Simulation summary

Formula & Symmetry & System & Functional & Ionization potential (IP) [eV] & lab value \\
\hline
Na$_{4}$H$_{3}$F & P4/mmm, #123 & (110) slab, 4.7 Å slab & PBEsol & 4.20 & - \\
beta-Sn$_{3}$N$_{4}$ & P6$_{3}$/m, #176 & (0001) slab, 5.2 Å slab & r²SCAN & 5.82 & Sn3N4 (Fd-3m): ionisation energy 5.9 eV (film) \\